First-principles data

We ran GGA-PBEsol on the (010) face of InPd4Sb3 (space group Imm2) (t_film = 16.8 Å) and found that its γ_surf is 1.23 J/m2.
We ran HSE06 on the (10-10) face of NiCuSn2 (space group P-3m1) (t_film = 13.9 Å) and found that its density of states N(E) averaged over approximately EF ± 0.2 eV is 0.347 states/eV per atom.
We ran HSE06 on Sb substituting for Ru in B2 VRu (space group Pm-3m) (1 in 16) and found that its substitution energy is 1.17 eV.
We ran r²SCAN on Re substituting for Mo in MoSi2 (space group Pnma) (Re doping level: 12.5%) and found that its a-axis length is 6.066 Å, its lattice constant b is 3.322 Å, its cell parameter along the c axis is 8.345 Å, its mean dopant-site bond length (CN = 9) is 2.585 Å and its change in average atomic volume is -0.444 %.
We ran MS1 on the neutral Zr self-interstitial in Zr4SnS8 (space group R-3m) (26 atoms per supercell, pure elements as reference) (remark: doubtful: it includes the strain energy of another functional's geometry) and found that its formation energy E_f is -0.44 eV.
We ran HSE06 on Br substituting for Cl in elpasolite Cs2NaTbCl6 (1-in-18 replacement) (remark: doubtful) and found that its calculated largest Eg near the Fermi energy is 5.962 eV. Measurements on Cs2NaTbCl6 (Fm-3m) find an optical gap of 5.08 eV (nanostructure, UV-vis absorption).
When InGa2YSc2N6 (space group Amm2) is calculated with evGW0@r2SCAN, the calculated Eg is 0.70 eV.
When the (11-20) face of YScAu2Ge2 (space group P3m1) (t_film = 4.4 Å) is calculated with r²SCAN, the γ_surf is 1.26 J/m2.